Task: estimate the PBEsol result for ordered AlAs$_{0.125}$P$_{0.375}$Sb$_{0.5}$ (space group I$\bar{4}$m2).
Answer: hole effective mass (harmonic mean over directions) 0.223 m0, polycrystalline shear modulus in the Voigt-Reuss-Hill approximation 35.05 GPa, VRH Young's modulus 89.30 GPa, maximum zone-centre phonon frequency ω$_{max}$ of the modelled cell 377.6 cm-1, energy of mixing ΔE$_{mix}$ (reference states: Al$_2$AsSb and Al$_2$PSb, both in space group P$\bar{4}$m2) 1.296 meV/atom and Poisson's ratio (Hill) 0.274

Task: estimate the PBE result for β-WB(001) surface (10.9 Å film).
Answer: avg. NN distance r$_{NN}$ 2.071 angstrom, vertical distance between the film's topmost and bottommost nuclei 9.283 angstrom and shortest interatomic contact 1.822 angstrom

Q: What does r2SCAN+D3(BJ) give for an ultrathin sheet of Pt$_3$HfS$_3$Se$_5$ (space group Pm) (1 layer)?
A: The cleavage energy is 0.38 J m-2.

Task: estimate the PBE result for the (100) surface of FeCo4 (space group C2/m) (3.6 Å film) (remark: doubtful: it includes the strain energy of another functional's geometry).
Answer: surface energy γ 2.88 J m-2

Task: estimate the rev-vdW-DF2 result for an ultrathin sheet of ZnGeSb$_2$ (space group P$\bar{4}$m2) (3 layers) (remark: doubtful).
Answer: cleavage energy 0.59 J m-2

Q: What does PBEsol give for the (100) surface of PdNiSi2 (space group P21) (4.5 Å film)?
A: The surface energy γ is 1.00 J m-2.

Task: estimate the PBE result for GaLaBaO$_4$ (space group I4mm).
Answer: unit-cell edge length a 3.971 angstrom and c lattice constant 13.00 angstrom

Task: estimate the PET-MAD-S 1.6 (machine-learned potential) result for chalcopyrite MgSiN$_2$.
Answer: atomic volume 10.6 Å³ per atom

Task: estimate the PBEsol result for a slab model of the (101) surface of CuO (about 8 Å thick, with Se for the outermost O) (remark: doubtful: the cells may be in different spin or electronic states, so their differences needn't come from the stated change).
Answer: density of states N(E) averaged over approximately E$_F$ ± 0.2 eV 0.445 states/eV per atom, spin polarization near the Fermi level 5.59 % and largest local magnetic moment (spin contribution) 0.295 μB

Q: What does PBEsol give for a neutral vacancy on the tungsten sublattice (next to 6 S) in a sheet of W$_3$S$_5$Te (27-atom cell, from the pure elements)?
A: The formation energy is 6.79 eV.

Task: estimate the PBE result for the (110) surface of half-Heusler LuPtBi (space group F-43m) (7.1 Å film).
Answer: vacuum work function 3.84 eV

Task: estimate the r2SCAN result for the (110) surface of anatase IrO2 (space group I41/amd) (4.1 Å film).
Answer: avg. NN distance r$_{NN}$ 1.917 angstrom, vertical distance between the film's topmost and bottommost nuclei 2.852 angstrom and shortest interatomic contact 1.911 angstrom

Q: What does LDA (VWN) give for SnBaGe$_2$ (space group Cmcm)?
A: The density of states N(E) averaged over approximately E$_F$ ± 0.4 eV is 0.356 states/eV per atom.

Task: estimate the PBE result for ordered Hf$_{0.5}$Zr$_{0.5}$O$_2$ (space group Pmmn).
Answer: atomic volume 11.4 Å³ per atom

Q: What does LDA give for ZnCdMgO$_3$(11$\bar{2}$0) surface (space group P3m1) (9.4 Å film)?
A: The CBM depth below vacuum is 4.76 eV.

Q: What does PBEsol give for ZrS(001) surface (space group P4/nmm) (21.4 Å film)?
A: The vacuum work function is 3.45 eV.

Q: What does LDA give for a neutral vacancy on the zirconium sublattice in Rh$_3$MoZr$_2$ (space group R$\bar{3}$m) (24-atom cell) (remark: doubtful: the average over energy may be far from the value at the Fermi level itself, and can even change the other way)?
A: The density of states N(E) averaged over approximately E$_F$ ± 0.4 eV is 0.876 states/eV per atom.

Q: What does r2SCAN give for ordered Sn$_{0.5}$Ge$_{0.5}$(11$\bar{2}$0) surface (space group P3m1) (6.5 Å film, hydrogen-capped)?
A: The CBM depth below vacuum is 3.68 eV.

Task: estimate the PBE result for HfAlN$_2$F(11$\bar{2}$0) surface (space group P$\bar{6}$m2) (6.6 Å film).
Answer: CBM depth below vacuum 4.20 eV

Task: estimate the PBE result for a neutral vacancy on the scandium sublattice in AlScYN$_3$ (space group P3m1) (24-atom cell).
Answer: average outward movement of the atoms coordinating the defect site 0.124 angstrom and maximum host-atom displacement Δr$_{max}$ 0.168 angstrom

Task: estimate the MACE-MPA-0+D3(BJ) (machine-learned potential) result for BiSbSTe$_2$ (space group C2/m).
Answer: polycrystalline shear modulus in the Voigt-Reuss-Hill approximation 18.37 GPa, VRH Young's modulus 46.43 GPa and Poisson's ratio (Hill) 0.263

Task: estimate the rev-vdW-DF2 result for Ga$_8$ScBa(010) surface (space group C2/m) (9.2 Å film).
Answer: computed electronic band gap 0.00 eV

Q: What does HSE03 give for InBNP(11$\bar{2}$0) surface (space group P3m1) (10.1 Å film)?
A: The valence band maximum below the vacuum level is 4.86 eV.

Task: estimate the r2SCAN result for Re$_7$B$_3$ (space group P6$_3$mc).
Answer: unit-cell edge length a 7.503 angstrom and c lattice constant 4.886 angstrom
When it is measured, a = 7.537, c = 4.855 Å (synchrotron powder XRD).